DFT results

Compound & Symmetry & System & experimental value & Theory & Remark & Computed band gap [eV] \\
\hline
rock salt ScS & Fm$\bar{3}$m & (001) in-plane biaxial strain of -1% & unstrained ScS (Fm-3m): band gap 0 eV (a metal, no gap) & LDA & - & 0.00 \\
Zn$_{3}$P$_{2}$ & Ia$\bar{3}$ & - & Zn3P2 (P42/nmc): band gap 1.5 eV (300 K, direct) & PBE0@PBE & - & 1.68 \\
cubic PbHfO$_{3}$ & Pm$\bar{3}$m & starting from the Pm-3m structure & PbHfO3 (perovskite, Pbam): band gap 3.4 eV (optical measurement) & LDA & - & 2.38 \\
ordered Ga$_{0.5}$Al$_{0.5}$P$_{0.75}$Sb$_{0.25}$ & Pm & - & - & GW (G0W0@PBE) & - & 1.15 \\
ordered In$_{0.5}$Ga$_{0.5}$Se & - & 2D sheet, isotropic in-plane strain of -0.75% & - & HSE & - & 2.41 \\
ordered SnGe$_{0.5}$Si$_{1.5}$N$_{4}$ & Pm & - & - & HSE06@PBE & - & 3.24 \\
Cu$_{7}$In$_{3}$ & C2 & - & - & rSCAN & - & 0.00 \\
ordered Sn$_{0.1}$Si$_{0.4}$Ge$_{0.5}$ & Cm & uniaxial strain ε = +2.4% along [001] & - & HSE & doubtful: the k-points may have missed a band edge, or a crossing of bands & 0.89 \\
LiCuO & Cmcm & - & - & LDA & - & 0.83 \\
Pd$_{2}$Au$_{3}$Ag & C2/m & - & - & TPSS & - & 0.00 \\
TiTe$_{2}$ & P6$_{3}$/mmc & with the lattice vectors of MoTe$_{2}$ & unstrained TiTe2 (P-3m1): band gap 0 eV (metallic, no gap) & optB88-vdW & - & 0.00 \\
Mg2GeSiO6 & R3 & -1% biaxial strain in the (0001) plane & - & HSE06@PBE & - & 6.75 \\
Pb$_{2}$InNbO$_{6}$ & P4/mmm & - & - & GGA-PBE & - & 1.03 \\
LaRh3Ga2 & P6/mmm & - & - & r²SCAN & - & 0.00 \\
Ga$_{2}$AlN$_{3}$ & P3m1 & uniaxial strain ε = -1.5% along [11$\bar{2}$0] & Ga2AlN3 (alloy, P63mc): band gap 4.09 eV (film, photoluminescence peak) & r2SCAN+D3(BJ) & - & 2.81 \\
CaCdZn$_{6}$S$_{8}$ & P$\bar{4}$2m & - & - & r²SCAN & - & 2.46 \\